Calculated properties

[SevenNet-l3i5 (machine-learned potential)] tetragonal LaCoAs (I41md) (remark: without LO-TO splitting): ω_max(Γ) = 188 cm⁻¹
[PET-OMat-S (machine-learned potential)] rock-salt gallium telluride (Fm-3m), [111] axis strained uniaxially by -3% (remark: without LO-TO splitting): ω_max(Γ) = 81 cm⁻¹ [experiment: unstrained GaTe (monoclinic, C2/m): highest zone-centre phonon 283.8 cm⁻¹ (angle-resolved polarized Raman)]
[MACE-MPA-0 (machine-learned potential)] monoclinic LiHg2TlSe2S2 (C2) (remark: without LO-TO splitting): ω_max(Γ) = 324 cm⁻¹
[LDA] B1 lead sulfide, +4.5% shear, axes [110] and [001] (remark: without LO-TO splitting): ω_max(Γ) = 88 cm⁻¹ [experiment: unstrained PbS (Fm-3m): highest zone-centre phonon 65.04 cm⁻¹ (300 K, zone-centre TO phonon)]
[GGA-PBEsol] trigonal SnGe4C (P3m1) (remark: without LO-TO splitting): ω_max(Γ) = 604 cm⁻¹
[r²SCAN] tetragonal barium metaplumbate (I4/mcm), -2% equibiaxial strain in (100) (remark: without LO-TO splitting): ω_max(Γ) = 658 cm⁻¹
[r²SCAN] cubic MnZn12 (Im-3), at the lattice parameters of MnAl12 (remark: doubtful; without LO-TO splitting): ω_max(Γ) = 214 cm⁻¹
[PET-OMat-S (machine-learned potential)] YLiGa (P63/mmc), at 4 GPa (remark: without LO-TO splitting): ω_max(Γ) = 434 cm⁻¹
[LDA] tetragonal scheelite bismuth vanadate (I41/a) (remark: without LO-TO splitting): ω_max(Γ) = 826 cm⁻¹ [experiment: BiVO4 (monoclinic scheelite (clinobisvanite), C2/c): highest zone-centre phonon 826 cm⁻¹ (powder, Raman spectroscopy)]
[PET-OMat-S (machine-learned potential)] rhombohedral Pb4SSe2Te (R3m) (remark: without LO-TO splitting): ω_max(Γ) = 187 cm⁻¹
[HSE] tetragonal CrMoNi8 (P4/m) (remark: without LO-TO splitting): ω_max(Γ) = 281 cm⁻¹
[HSE] cubic GaCu3 (Pm-3m) (remark: without LO-TO splitting): ω_max(Γ) = 218 cm⁻¹
[r²SCAN] monoclinic CaTaNbO6 (Cm) (remark: without LO-TO splitting): ω_max(Γ) = 863 cm⁻¹
[PET-OMAD-S (machine-learned potential)] W2SiGe (Pmmm), on the lattice of Ti2SiGe (remark: without LO-TO splitting): ω_max(Γ) = 298 cm⁻¹
[GGA-PBEsol] ScZr3Ge2 (P-4m2) (remark: without LO-TO splitting): ω_max(Γ) = 260 cm⁻¹
[HSE] orthorhombic VMo5 (Cmmm) (remark: without LO-TO splitting): ω_max(Γ) = 309 cm⁻¹